First-principles data

K2 O4 W1 in C2/m by r2SCAN meta-GGA => volume 18.3 Å³ per atom [experiment: volume 18.36 Å³/atom (diffraction)]